Crystal  Space group  Case  Functional  Remark  Result  measured
Zr6C  P-31m  -  MACE-MPA-0 (machine-learned potential)  -  cell volume per atom 20.8 Å³/atom  -
IrPt2CoAl4  Cmmm  -  PBEsol  -  cell volume per atom 13.4 Å³/atom  -
C12H12N2Te2  P-1  uniaxial strain ε = +1.2% along [001]  HSE06+D3(BJ)  -  me* 1.13 mₑ  -
Cu4Co8Sn3Si  R-3m  -  PBEsol  -  spin polarization near EF -3.61 %; maximum atom-resolved spin moment 0.220 Bohr magnetons  -
LuZn4  I4/mmm  -  r2SCAN  -  electronic density of states near the Fermi level (within about 0.2 eV) 0.231 states/eV per atom; Hill shear modulus 29.18 GPa; Hill Young's modulus EH 78.47 GPa; Poisson's ratio νH in the Hill approximation 0.344; polycrystalline longitudinal elastic wave velocity vl 3.745 km/s; isotropic aggregate VS 1.825 km/s  -
ScOF  Pmmn  -  r2SCAN+D3(BJ)  -  cell volume per atom 11.5 Å³/atom  ScOF (P21/c): volume = 11.46 Å³/atom (diffraction)
Ca2Lu2O5  P4/mmm  -  MACE-MPA-0 (machine-learned potential)  doubtful: the cell is unstable against strain in DFT  elastic stiffness constant C11 129.3 GPa; elastic stiffness constant C12 176.0 GPa; elastic stiffness constant C13 56.26 GPa; elastic stiffness constant C33 127.6 GPa; elastic stiffness constant C44 3.92 GPa  -
CuGa4MnSe8  R3m  -  HSE06  -  cell volume per atom 21.7 Å³/atom  -
HfVMo2N2  Amm2  -  MACE-MPA-0 (machine-learned potential)  -  cell volume per atom 12.7 Å³/atom  -
ZrPtSi  Pnma  uniaxial strain ε = -1% along [001]  PBEsol  -  strain energy 1.527 meV atom⁻¹; uniaxial normal stress (compression negative) -3.066 GPa  -
Hf3Pd4Si4  Immm  -  SevenNet-l3i5 (machine-learned potential)  -  formation enthalpy -0.83 eV atom⁻¹  -
Ir3Co4  R3m  ε = +2% along [1-100], all other strain components zero  PBEsol  -  net magnetic moment μ 0.97 μ_B/atom  -
Ga2Al4Sb5As  Cm  -  PET-MAD-S 1.6 (machine-learned potential)  -  cell volume per atom 28.2 Å³/atom  -
Re5S2Se4Te4  P3m1  -  HSE06  doubtful: it includes the strain energy of another functional's geometry  formation enthalpy 0.10 eV atom⁻¹  -
FeCo3Ge  Cmcm  -  r2SCAN  -  calculated E_gap 0.00 eV  -
C7H16F3NO3S  P-1  -  HSE06+D3  -  calculated direct band gap 7.960 eV  -